Computed values

| compound | space group | functional | a-axis lattice constant [Å] | unit-cell edge length b [Å] | c lattice constant [Å] | D_calc [g/cm³] | average nearest-neighbor distance [Å] | conventional unit cell angle β [degrees] | measured |
|---|---|---|---|---|---|---|---|---|---|
| C5H8Cl8Nb2O5 | P21/c | r2SCAN+D3(BJ) | 8.852 | 15.22 | 13.59 | 2.311 | 1.565 | 104.2 | a = 8.894, b = 15.213, c = 13.651 Å (173 K, X-ray diffraction, on the paper's own axes) |